Computed values

1. monoclinic Pt₄S₃Se₃Te₂ (Pm, #6): DFT-PBEsol density of states within about 0.4 eV of the Fermi level 0.243 states/eV per atom
2. rhombohedral platinum cobalt selenide (PtCoSe₂) (R-3m, #166): PET-OMAD-S (machine-learned potential) bulk modulus 108 GPa
3. cubic Al₄Sb₃N (P-43m, #215): DFT-r2SCAN volume 23 Å³/atom
4. FeGa2Te4 (P-42m), +3% biaxial strain in the (001) plane: DFT-r2SCAN (remark: not the ground state) density of states within about 0.2 eV of the Fermi level 0.044 states/eV per atom, spin polarisation near the Fermi level -33.73 %, largest spin moment on one atom 3.259 μB
5. monoclinic intermetallic Au₃Ag₂In₂Sn₃ (Pm, #6), external pressure of 1.5 GPa: DFT-r2SCAN density of states within about 0.2 eV of the Fermi level 0.365 states/eV per atom
6. chalcopyrite LiInTe2 (I-42d), +4.5% biaxial strain in the (001) plane: DFT-PBEsol (remark: without LO-TO splitting) highest zone-center phonon frequency 288 cm-1
7. zinc-blende AlSb, -0.8% strain applied along the [110] axis: PET-MAD-S 1.6 (machine-learned potential) energy relative to the unstrained cell 0.407 meV/atom, uniaxial stress, positive in tension -0.562 GPa
8. trigonal ZnIn₆SiN₈ (P3m1, #156): HSEsol calculated smallest direct gap 0.810 eV
9. chalcopyrite ZnSiAs₂, -3% biaxial strain in (100), no Poisson relaxation: mBJ mean electron effective mass 0.37 m_e
10. cubic In₄Sb₃N (P-43m, #215): DFT-r2SCAN lowest optical phonon at the zone centre (negative if imaginary) 46.93 cm⁻¹
11. LiSr3VO6 (R-3c): DFT-r2SCAN net magnetic moment 0.0 μB/atom
12. hexagonal tin antimonide (SnSb) (P6/mmm, #191): DFT (LDA) volume 27 Å³/atom; vs measured: SnSb (Fm-3m): volume = 28.79 Å³/atom (diffraction)
13. orthorhombic intermetallic SrHfMn₂Ga₁₀ (Pmmm, #47), (001) plane strained biaxially by +2.4%: DFT (LDA) longest distance from Mn to its first shell of neighbours 2.489 Å, strain normal to the (001) plane -1.459 %
14. hexagonal intermetallic YFe₂ (P6₃/mmc, #194), (0001) plane strained biaxially by +1.5%: SevenNet-l3i5 (machine-learned potential) energy relative to the unstrained cell 3.018 meV/atom, mean in-plane stress, positive in tension 1.986 GPa
15. InBN2 (Amm2): r2SCAN+rVV10 density of states within about 0.4 eV of the Fermi level 0.252 states/eV per atom
16. trigonal intermetallic Fe₂PdMn (P3m1, #156), (0001) plane strained biaxially by -1%: DFT-PBEsol (remark: not the ground state; doubtful) lattice constant a 2.535 Å, lattice constant c 8.176 Å, density 9.965 g/cm³, mean distance to the nearest neighbour 2.415 Å, shortest distance from Mn to its first shell of neighbours 2.340 Å, longest distance from Mn to its first shell of neighbours 2.628 Å